Computed values

ordered Sc0.5In0.5N in P3m1, no. 156, at 4 GPa by HSE06 hybrid DFT => computed smallest direct gap 2.563 eV
ScCo2Sn in Fm-3m by v2-sregTM => density of states within about 0.2 eV of the Fermi level 0.357 states/eV per atom, mean Fermi velocity 4.557 10⁵ m/s, spin polarisation near the Fermi level 71.93 %, largest spin moment on one atom 0.723 μB; vs experiment: ordered moment = 0.55 μB (for Co, magnetization at 5 K)
ordered Hf0.25Ti0.75N in Pmmm, no. 47 by DFT (PBEsol) => density of states within about 0.2 eV of the Fermi level 0.379 states/eV per atom, shear modulus (Hill average) 186.3 GPa, Young's modulus (Hill average) 459.7 GPa, Poisson's ratio (Hill average) 0.234, longitudinal speed of sound in a polycrystal 8.224 km/s, transverse speed of sound in a polycrystal 4.846 km/s
ZnAl2Se4 in I-42m, +2% biaxial strain in the (110) plane by HISS (remark: without LO-TO splitting) => highest zone-center phonon 416 cm⁻¹
K3O4F in I4/mmm by HSEsol (remark: without LO-TO splitting) => highest zone-center phonon 1303 cm⁻¹
ordered SnS0.6Se0.4 in C2/m, no. 12 by r2SCAN meta-GGA => computed band gap 0.0 eV; vs experiment: SnS0.6Se0.4 (alloy, Pnma): band gap = 1.13 eV (nanostructure, diffuse reflectance)
HfNbSi2C4 in P3m1, -1.5% biaxial strain in the (0001) plane by MACE-MPA-0 (machine-learned potential) => lowest optical phonon at the zone centre (negative if imaginary) 33.32 cm⁻¹
intermetallic CuCo3Pt2 in P2/m, no. 10 by DFT (PBEsol) => volume 12 Å³ per atom